r²SCAN+rVV10 gives cubic ScNi₂Al (Fm3̄m, no. 225) a ρ of 5.85 g/cc, a decomposition energy ΔE_d (compound minus competing phases) of -5 meV atom⁻¹, an E_coh of 5.06 eV atom⁻¹ and a density of states at the Fermi level of 0.54 per eV per atom.

r²SCAN+rVV10 predicts that orthorhombic AgAsSe (Pnma, no. 62) (remark: with most of the surface rearranged) has an equilibrium crystal shape (ECS) elongation of 1.11, a degree of flatness of the equilibrium particle shape of 1.03, a fraction of the Wulff shape covered by the predominant {hkl} family of 21 %, an average surface energy of the equilibrium crystal shape of 0.431 J m⁻², a formation energy at a particle size of 5 nm of 0.029 eV atom⁻¹ and a degree of sphericity of the equilibrium crystal habit of 0.93.

HSE06 predicts that alpha-titanium nitride bromide has a theoretical minimum direct band gap of 1.60 eV.

r²SCAN predicts that the tetragonal ScZr₄N₅(001) surface (I4/m, no. 87) has a r2SCAN molecular adsorption energy of H₂O of -0.63 eV.

r²SCAN predicts that K3MnCrO8 (R3m) has a shear elastic modulus of 16 GPa and a Young's modulus (Y) of 41 GPa.

r²SCAN+rVV10 gives the (210) surface of Nb3W (Fm-3m) a work function φ of 4.08 eV.

PBEsol+U+V predicts that Sr2FeTaO6 (P21/c) (element: Fe) has an average Hubbard interaction ⟨U⟩ by the linear-response (LR) method of 6.28 eV, an average intersite interaction V with the ligands from linear-response theory of 1.33 eV and a d character of the VBM (PBEsol+U+V) of 6 %.

the study of a defect in HSE06 (with r²SCAN+rVV10's lattice and size correction) gives an interstitial H atom in tetragonal AgHg₂AlSe₄ (I4̄2m, no. 121) a H⁺ interstitial formation energy at the valence band edge with respect to gas-phase H₂ (HSE06 hybrid functional) of 0.35 eV.

r²SCAN predicts that hexagonal Mn₃Pt (P6₃/mmc, no. 194) has a formation enthalpy of -0.46 eV atom⁻¹.

HSE06 predicts that tetragonal Sr₂ZnN₂ (I4/mmm, no. 139) has a theoretical band gap of 1.67 eV.

r²SCAN+rVV10 gives Sn3Sb2Te6 (R-3m) (no spin) a formation enthalpy of -0.20 eV atom⁻¹.

r²SCAN predicts that orthorhombic Zr₂Ga₃ (Fdd2, no. 43) has a ρ of 7.25 g/cc, a decomposition energy ΔE_d (compound minus competing phases) of -3 meV atom⁻¹, an E_coh of 4.67 eV atom⁻¹ and a density of states at the Fermi level of 0.46 per eV per atom.

LDA predicts that cubic Ti₄CN₃ (Pm3̄m, no. 221) has a net magnetization of 0.00 μ_B/atom.

r²SCAN predicts that orthorhombic TmAuAl₂ (Cmcm, no. 63) has a V/N of 18.8 Å³ per atom.

r²SCAN gives the orthorhombic CrIrO₄(010) surface (Cmmm, no. 65) a work function φ of 6.21 eV.

r²SCAN predicts that cubic ordered HgSe₀.₂₅S₀.₇₅ (P4̄3m, no. 215) has a V/N of 26.9 Å³ per atom.

HSE06 predicts that CdI2-type zirconium diselenide has a theoretical band gap of 1.05 eV. Experiment gives it a band gap of 1.18 eV.

r²SCAN predicts that tetragonal SrCu₂Sb₂ (P4/nmm, no. 129) has a shear elastic modulus of 21 GPa and a Young's modulus (Y) of 58 GPa.

HSE06 gives fresnoite (Ba₂TiSi₂O₈) (remark: or more) a maximum eigenvalue of the electron effective mass tensor at the HSE06 level of 50 m₀.

NEVPT2 gives orthorhombic MgZnSnO₄ (Imma, no. 74) (ion: Co2+, site: Zn) a Co²⁺ ⁴T_1(F) absorption band energy of 0.836 eV and an E(⁴T_1(P)) of Co²⁺ of 2.47 eV.

r²SCAN predicts that a dilute Pt solute in D03 Ta3W (Fm-3m) has a dissolution energy of platinum of -1.88 eV, an enthalpy of dissolution per Pt atom at saturation of 0.10 eV and a misfit volume of Pt of -1.9 Å^3.

HSE06 predicts that monoclinic Ga₄V₂O₉ (C2/m, no. 12) has a formation enthalpy of -2.24 eV atom⁻¹.

r²SCAN predicts that a neutral N monovacancy in tetragonal Sr₂BeN₂ (I4/mmm, no. 139) has a net magnetic moment of the vacancy supercell relative to the pristine supercell of 0.00 Bohr magnetons.

r²SCAN predicts that Mn2Co21B6 (Fm-3m) has a theoretical band gap of 0.00 eV.

rev-vdW-DF2 gives Ga2TeS (P3m1) a net magnetization of 0.00 μ_B/atom.

r²SCAN predicts that monoclinic Ag₅Au₅Zn₂ (C2/m, no. 12) has a net magnetization of 0.00 μ_B/atom.

r²SCAN+rVV10 predicts that AgMg2InS4 (I-42m) has a ρ of 3.55 g/cc, a decomposition energy ΔE_d (compound minus competing phases) of 30 meV atom⁻¹ and an E_coh of 3.82 eV atom⁻¹.

r²SCAN+U gives the (100) surface of GdVO4 (I41/amd) an IP of 7.51 eV.

r²SCAN+rVV10 predicts that tetragonal ScTaGe (I4/mmm, no. 139) has a ρ of 8.82 g/cc, a decomposition energy ΔE_d (compound minus competing phases) of 23 meV atom⁻¹, an E_coh of 6.20 eV atom⁻¹ and a density of states at the Fermi level of 0.67 per eV per atom.

PBEsol predicts that the tetragonal ordered Hf₀.₈Zr₀.₂N(100) surface (I4/m, no. 87) has a work function φ of 2.55 eV.

r²SCAN+rVV10 gives the orthorhombic Sc₄TlS₂(011) surface (Cmcm, no. 63) a surface energy per unit area of 1.34 J m⁻².

r²SCAN+rVV10 gives Ca2CdTe3 (Cc) a net magnetization of 0.00 μ_B/atom.